Calculated properties

Q: What does r2SCAN shifted to the HSE06 gap give for lithium tungsten oxide(IV)?
A: The long-wavelength refractive index is 2.02, the optical permittivity ε_opt is 4.08, the index of refraction at 589 nm is 2.07, the zero-frequency electronic birefringence Δn(0) is 0.134, the optical birefringence at 589 nm is 0.146 and the reciprocal dispersive power is 30.
In the lab, Li2WO4 (R-3) shows a refractive index of 1.658 (powder, at 589 nm, in the basal plane, grain immersion).